| Crystal | Space group | Case | Method | Remark | Result | measured |
|---|---|---|---|---|---|---|
| BaMgGa3 | - | (100) film, about 14 Å thick, with In for the outermost Ga | HISS | - | DOS within ~0.2 eV of EF 0.382 states/eV per atom | - |
| Au2Sc3Mg (1 1 0) surface | P4/mmm | 9.7-Å-thick slab | r2SCAN+SOC | - | DOS within ~0.2 eV of EF 0.883 states/eV per atom | - |
| AlHf2 | I4/mcm | - | r2SCAN+rVV10+SOC | - | DOS within ~0.2 eV of EF 0.929 states/eV per atom | - |
| Ir2B3 (10-10) surface | P6_3/mmc | 10.7-Å-thick slab | r2SCAN+D3(BJ)-ATM | - | DOS within ~0.2 eV of EF 0.235 states/eV per atom | - |
| AlCoTi (1 1 0) surface | Cmcm | 10.9-Å-thick slab | HSE06 hybrid DFT | - | DOS within ~0.2 eV of EF 0.523 states/eV per atom | - |
| Al3CuAg3 (1 1 0) surface | I4mm | 10.5-Å-thick slab | vdW-DF-cx | - | DOS within ~0.2 eV of EF 0.274 states/eV per atom | - |
| lutetium dodecaboride (0 0 1) surface | Fm-3m | 3.7-Å-thick slab | r2SCAN meta-GGA | - | DOS within ~0.2 eV of EF 0.298 states/eV per atom | - |
| RhCrAs | P-62m | - | DFT (PBEsol) | not the ground state | DOS within ~0.2 eV of EF 0.971 states/eV per atom; degree of spin polarisation around EF 27.52 %; highest spin moment of any atom 3.120 μB | ordered moment 2.21 μB (for Cr, 3.5 K, neutron powder diffraction) |
| WHfO4 (1 0 0) surface | P4/nmm | 5.3-Å-thick slab | DFT-LDA | doubtful: the cells may differ in a second way, such as a distortion that only some of them made, so their differences needn't come from the stated change | DOS within ~0.2 eV of EF 0.568 states/eV per atom | - |
| AlYMg (10-10) surface | P6_3/mmc | 4.4-Å-thick slab | HSEsol | - | DOS within ~0.2 eV of EF 0.778 states/eV per atom | - |
| AgCa2 | I4/mmm | - | r2SCAN meta-GGA | - | DOS within ~0.2 eV of EF 0.853 states/eV per atom; ⟨vF⟩ 4.560 10⁵ m/s | - |
| Zn2Co3Nb2 (10-11) surface | R-3m | 10.7-Å-thick slab | SOGGA | - | DOS within ~0.2 eV of EF 0.613 states/eV per atom; degree of spin polarisation around EF 10.91 %; highest spin moment of any atom 0.786 μB | - |
| Cu4Au5Ge (1 0 1) surface | P4/mmm | 9.2-Å-thick slab | HSE06 hybrid DFT | doubtful | DOS within ~0.2 eV of EF 0.273 states/eV per atom | - |
| MoAs2 | C2/m | (110) surface, 6.1 Å film | r2SCAN+SOC | - | DOS within ~0.2 eV of EF 0.676 states/eV per atom | - |
| SnPt4 (1 1 0) surface | I4/m | 8.9-Å-thick slab | DFT (PBEsol) | - | DOS within ~0.2 eV of EF 0.865 states/eV per atom | - |
| YLaSeS (11-20) surface | R3m | 4.0-Å-thick slab | HSE06 hybrid DFT | - | DOS within ~0.2 eV of EF 0.653 states/eV per atom | - |
| AlGa2Ni2 (11-20) surface | P-3m1 | 8.0-Å-thick slab | DFT-LDA | - | DOS within ~0.2 eV of EF 0.431 states/eV per atom | - |
| Sn2InSe4 (1 1 0) surface | I-42d | 3.5-Å-thick slab | HSE06 hybrid DFT | - | DOS within ~0.2 eV of EF 0.270 states/eV per atom | - |
| Al2Pd8Hf (0 1 0) surface | Immm | 10.3-Å-thick slab | r2SCAN+SOC | - | DOS within ~0.2 eV of EF 0.308 states/eV per atom | - |
| CuAl4 | R-3m | - | OFR2 | - | DOS within ~0.2 eV of EF 0.378 states/eV per atom | - |
| dititanium carbide (1 0 0) surface | Pnma | 19.8-Å-thick slab | BEEF-vdW | - | DOS within ~0.2 eV of EF 0.798 states/eV per atom | - |
| AgMgF4 (0 0 1) surface | P2_1/c | 13.5-Å-thick slab | HSE06 hybrid DFT | - | DOS within ~0.2 eV of EF 0.292 states/eV per atom | - |
| Au2V4CN (10-10) surface | P-3m1 | 10.1-Å-thick slab | r2SCAN meta-GGA | - | DOS within ~0.2 eV of EF 0.768 states/eV per atom | - |
| Nb2Ta2CN3 (11-20) surface | P-3m1 | 6.1-Å-thick slab | r2SCAN meta-GGA | - | DOS within ~0.2 eV of EF 0.528 states/eV per atom | - |
| VMo3 | Fm-3m | (110) surface, 8.7 Å film | r2SCAN+SOC | doubtful | DOS within ~0.2 eV of EF 0.728 states/eV per atom | - |
| MoNbTi2C4 (11-20) surface | R-3m | 6.1-Å-thick slab | HISS | - | DOS within ~0.2 eV of EF 0.451 states/eV per atom | - |
| ZrTiSn | - | (001) film, about 8 Å thick (on the ordered crystal's own axes), with Ga for the outermost Sn | PBEsol+SOC | - | DOS within ~0.2 eV of EF 1.226 states/eV per atom; highest spin moment of any atom 0.553 μB; largest absolute orbital contribution to an atom's magnetic moment 0.010 μB | - |
| rutile molybdenum(IV) oxide (1 0 1) surface | - | 7.8-Å-thick slab | r2SCAN meta-GGA | doubtful | DOS within ~0.2 eV of EF 0.283 states/eV per atom; degree of spin polarisation around EF 52.81 % | - |
| WTa2B2 (1 0 0) surface | P4/mbm | 12.1-Å-thick slab | HSE06 hybrid DFT | - | DOS within ~0.2 eV of EF 0.320 states/eV per atom | - |
| IrMgSrO6 (11-20) surface | P312 | 5.2-Å-thick slab | HSE06 hybrid DFT | - | DOS within ~0.2 eV of EF 0.312 states/eV per atom | - |
| Sn2Ti6O (1 1 1) surface | Fm-3m | 9.5-Å-thick slab | DFT (PBEsol) | - | DOS within ~0.2 eV of EF 1.386 states/eV per atom | - |
| Hf2CoSn | P21/m | (100) surface, 10.9 Å film | DFT (PBEsol) | - | DOS within ~0.2 eV of EF 0.772 states/eV per atom | - |